Computed values

Compound  Space group  System  Theory  Result  measured
tetragonal YPd₅Al₂  I4/mmm  at p = 10 GPa  r2SCAN  lattice parameter a 4.036 Å; c-axis lattice parameter 14.58 Å; density ρ 9.439 g cm⁻³; ⟨dNN⟩ 2.604 Å; shortest bond length from Al to its first coordination sphere 2.520 Å; longest Al–X distance (X = first-shell neighbor) 2.855 Å  YPd5Al2 (tetragonal ZrNi2Al5-type, I4/mmm) at ambient pressure: a = 4.121, c = 14.822 Å (powder, X-ray diffraction)
tetragonal Sr₂RhCdN  P4/mmm  ε_[001] = -1%, uniaxial  PBEsol  N(E) within ~0.2 eV of EF 0.395 states/eV per atom; strain-induced change in total energy 1.858 meV/atom; applied uniaxial stress (σ > 0 for tension) -2.480 GPa  -
CoNiAg  P3m1  -  r2SCAN  N(E) within ~0.2 eV of EF 1.010 states/eV per atom; average Fermi velocity 3.072 10⁵ m/s; spin polarisation near the Fermi level -72.86 %; maximum spin magnetic moment on a single atom 1.968 Bohr magnetons  -
α-Na₂UO₄  -  sheared by +1.5% between the [010] and [100] axes  DD-r2SCANH+SOC  calculated lowest direct bandgap 4.865 eV  -